Within r2SCAN meta-GGA, MgZnPt6 [Fm-3m] (remark: doubtful) is found to have an isotropic shear modulus μ (Hill approximation) of 81.90 GPa, a Young's modulus (Voigt–Reuss–Hill average) of 218.6 GPa, a ν (Hill average) of 0.335, a polycrystalline P-wave velocity of 4.343 km s⁻¹, a transverse acoustic velocity v_T in polycrystalline form of 2.164 km s⁻¹ and a θ_D^el of 293.4 K.
Within DFT-LDA, a neutral S-on-W antisite (site 1 of 2) in NbW2MoS8 [Pmm2] (24-atom supercell, elemental reference states) (remark: doubtful: it includes the strain energy of another functional's geometry) is found to have an E_form of 5.22 eV.
Within SevenNet-l3i5 (machine-learned potential), a neutral vanadium-on-Mo antisite (site 1 of 3) in VMo3Ge5Si3 [Pm] (24-atom supercell, elemental reference states) is found to have an E_form of 0.06 eV.
Within SOGGA, the (101) Sc2Sb surface [P4/nmm] (14.7 Å thin film) is found to have a vacuum work function of 2.68 eV.
Within mBEEF, palmierite-type Sr3V2O8 is found to have a computed maximum bandgap in the neighbourhood of the Fermi energy of 4.083 eV and a computed highest occupied to lowest unoccupied eigenvalue gap of 4.083 eV. Experiment gives it an optical gap of 3.75 eV (powder, diffuse reflectance edge).
In4S3Se3 [Pm] was studied in HSE06+D3(BJ), where its CBM effective mass equals 0.17 m0.
the (100) Mg3Y2Co2 surface [Cmmm] (3.7 Å thin film) was studied in r2SCAN meta-GGA (remark: doubtful: it includes the strain energy of another functional's geometry), where its surface energy equals 1.05 J m-2.
Within r2SCAN meta-GGA, a Ga dopant on an Al site in TiMo5Al2 [R-3m] (1 of 8 replaced) is found to have a density of electronic states g(E) within roughly 0.4 eV on either side of the Fermi level of 1.068 states/eV per atom.
Within DFT (PBEsol), LiMnZrS4 [Imma] is found to have a cell volume per atom of 19.1 Å^3/atom.
Within HSE03, Ga substituting for In in Sc3AuIn2 [P4/mmm] (1 in 8) is found to have a density of electronic states g(E) within roughly 0.4 eV on either side of the Fermi level of 0.597 states/eV per atom.
Sc3Ga5N8 [I-4m2] was studied in r2SCAN meta-GGA, where its CBM effective mass equals 0.26 m0.
Ag3TaSe2Te2 [Cmm2] was studied in r2SCAN meta-GGA, where its cell parameter a equals 8.690 angstrom, its unit-cell edge length b equals 9.233 angstrom and its c lattice constant equals 6.324 angstrom.
A Si dopant on a Fe site (4-fold site) in Fe3O4 [I4_1/amd] (1 of 12 replaced) was studied in DFT-LDA, where its density of electronic states g(E) within roughly 0.4 eV on either side of the Fermi level equals 0.958 states/eV per atom, its near-E_F spin polarization equals -29.88 %, its total spin moment m_s of the cell equals 45.8 μB and its largest on-site spin moment equals 3.767 μB.
The (110) surface of BaY4In5 [P4/mmm] (8.0 Å film) was studied in r2SCAN+SOC, where its vacuum work function equals 3.54 eV.
Within DFT-LDA, a sheet of Pt3TeS5 is found to have a computed maximum bandgap in the neighbourhood of the Fermi energy of 1.155 eV and a computed highest occupied to lowest unoccupied eigenvalue gap of 1.155 eV.
Within HSE06 hybrid DFT, the (110) surface of IrRhZnSn [F-43m] (11.0 Å film) (remark: doubtful: it includes the strain energy of another functional's geometry) is found to have a surface energy of 1.31 J m-2.
The (101) surface of BaAg4Zn4 [I4/m] (8.1 Å film) was studied in SG4, where its density of electronic states g(E) within roughly 0.2 eV on either side of the Fermi level equals 0.413 states/eV per atom.
Within PBEsol+SOC, the (100) USbS surface [P4/nmm] (4.0 Å thin film) is found to have a magnetic moment per atom of 0.84 μ_B/atom.
An Ir dopant on a Hf site (10-fold site) in Hf3Te2 [I4/mmm] (1 of 15 replaced) was studied in optB88-vdW, where its substitutional energy equals -0.13 eV.
Within DFT (PBEsol), the (110) Ti3Cu2Al4 surface [C2/m] (11.2 Å thin film) is found to have a density of electronic states g(E) within roughly 0.2 eV on either side of the Fermi level of 0.765 states/eV per atom.
the (101) Sr2Pd surface [I4/mcm] (5.1 Å thin film) was studied in HSE06 hybrid DFT, where its density of electronic states g(E) within roughly 0.2 eV on either side of the Fermi level equals 0.492 states/eV per atom.
Within DFT (PBEsol), the (11-20) MgZn2O3 surface [P-3m1] (6.0 Å thin film) is found to have a surface energy of 1.74 J m-2.
Within r2SCAN meta-GGA, a neutral H interstitial in Pd12Au3Sb [P4/mmm] (32-atom cell) is found to have a maximum displacement of a host atom from its unrelaxed position of 0.037 angstrom.
Within DFT (PBEsol), the (11-20) surface of RbLaS2 [R-3m] (4.3 Å film) is found to have an EA of 1.77 eV.
Within PET-MAD-S 1.6 (machine-learned potential), a neutral vacancy on the Ta sublattice in TaMoC2 [P-3m1] (36-atom supercell, elemental reference states) is found to have an E_form of 4.53 eV.
Within r2SCAN+rVV10, FeCo2PdNi4 [P-4m2] is found to have a density of electronic states g(E) within roughly 0.4 eV on either side of the Fermi level of 0.772 states/eV per atom, a near-E_F spin polarization of -64.88 % and a largest on-site spin moment of 3.035 μB.
Within HSE06 hybrid DFT, AgHg2BS4 [Pmn2_1] is found to have a computed maximum bandgap in the neighbourhood of the Fermi energy of 1.646 eV and a computed highest occupied to lowest unoccupied eigenvalue gap of 1.646 eV.
Ca2AgGaSe4 [I-42m] was studied in HSE06 hybrid DFT, where its computed bandgap energy equals 2.30 eV.
Within r2SCAN+D3(BJ), MgYCuP2 [P3m1] is found to have a heat of formation of -1.08 eV atom⁻¹.
A Sn dopant on a Sb site (site 5 of 6) in In3Ga2AlSb6 [Pmm2] (1 of 12 replaced) was studied in r2SCAN meta-GGA, where its computed highest occupied to lowest unoccupied eigenvalue gap equals 0.000 eV.
Sc5Si2Te2 [Cmce] was studied in vdW-DF3-opt1, where its computed bandgap energy equals 0.00 eV.
The (001) surface of Ti4C2O [C2/m] (4.6 Å film) was studied in HSE06 hybrid DFT, where its density of electronic states g(E) within roughly 0.2 eV on either side of the Fermi level equals 0.253 states/eV per atom.